Formula  Space group  System  Method  Remark  Result  observed
AgSc2AsSe2  #119  -  MS0  -  electron effective mass 1.15 m_e  -
InGa4P5  I-4  -  DFT (PBEsol)  -  static relative permittivity 13  -
antiperovskite La3InO  #221  uniaxial strain ε = +0.75% along [110]  r2SCAN meta-GGA  -  mean atomic volume 26 Å³ per atom  -
Fe3Ni4Ga  #123  -  PBEsol+DMFT  -  maximum dynamically screened moment of a d shell in the paramagnetic state 2.375 Bohr magnetons; maximum short-time (τ = 0) d-shell moment 2.660 Bohr magnetons  -
double perovskite Ba2LuTaO6  -  -  HISS+SOC  -  theoretical VBM–CBM gap 5.8 eV  -
Cs2KMoBrF5  #107  +3% (001) biaxial strain, out-of-plane dimension fixed  HSE06 hybrid DFT  -  maximum local spin moment 1.982 Bohr magnetons; strain-induced change in total energy 6.215 meV/atom; mean in-plane stress (negative in compression) 1.222 GPa  -
Cu3Zn2Al  Cmmm  -  DFT (PBEsol)  -  formation energy from the elements -0.2 eV atom⁻¹  -
PtB  #194  -  PBEsol+SOC  -  density of states within about 0.2 eV of the Fermi energy 0.469 states/eV per atom; mean Fermi speed 4.850 10⁵ m/s  -
ScPdCdZn  #216  -  HSE03+SOC  -  mean atomic volume 18 Å³ per atom  -
Fe3CoPd2  #123  -  LDA+SOC  -  density of states within about 0.2 eV of the Fermi energy 0.965 states/eV per atom; maximum local spin moment 2.821 Bohr magnetons; largest magnitude of the atomic orbital moment μL 0.079 Bohr magnetons  -
K2AlF5  #123  -  r2SCAN meta-GGA  without LO-TO splitting  highest optical phonon frequency at Γ 638 cm⁻¹  -
MgHg2Zn2S5  #44  -  HSE06 hybrid DFT  -  formation energy from the elements -0.8 eV atom⁻¹  -
Sc2NbSiO7  #8  -  PET-OMat-S (machine-learned potential)  -  mean atomic volume 13 Å³ per atom  -
SrCaSc4O8  #216  -  r2SCAN+D3(BJ)-ATM  -  min. optical phonon freq. at Γ (imag. as negative) 156.8 cm⁻¹; mean high-frequency relative permittivity 3.807; zero-frequency electronic refractive index (directional average) 1.951; ne − no 0.000  -
MgPb3SnS5  #160  uniaxial strain ε = -1.2% along [0001]  PBE0-1/3  -  mean atomic volume 24 Å³ per atom  -
calcite-type CdCO3  -  -  PET-OMAD-S (machine-learned potential)  -  elastic modulus C44 35.93 GPa; Poisson's ratio (Hill) 0.340; polycrystalline P-wave velocity 5.440 km/s; S-wave velocity of the polycrystalline material 2.676 km/s; Debye temperature derived from elastic moduli 397.1 K  -
PtNi2Al3  #123  -  DFT (PBEsol)  -  min. optical phonon freq. at Γ (imag. as negative) 92.40 cm⁻¹  -
W2Zr2S7Se  #156  lattice fixed to that of W2Mo2S7Se  r2SCAN+D3(BJ)  -  mean nearest-neighbour (NN) spacing 2.455 Å; avg. NN distance at the Zr site (6 neighbors) 2.522 Å  -
Cs2VI3F  #71  uniaxial strain ε = +3% along [010]  HISS  -  theoretical VBM–CBM gap 4.0 eV  -
AlGaS2Te  #9  -  PET-OMAD-S (machine-learned potential)  -  formation energy from the elements -0.7 eV atom⁻¹  -
MgLaAlPb2  #156  -  HSE06 hybrid DFT  -  mean atomic volume 29 Å³ per atom  -
MgTlSbCl6  #149  -  DFT (PBEsol)  doubtful  electron effective mass 1.12 m_e  -
hexagonal InGaO3  -  uniaxial strain ε = -0.75% along [11-20]  DFT-LDA  -  mean atomic volume 11 Å³ per atom  unstrained InGaO3 (P63/mmc): volume 11.42 Å³/atom (diffraction)
Mg2CdZnO4  #166  5 GPa  LDA (VWN)  -  theoretical VBM–CBM gap 1.9 eV  -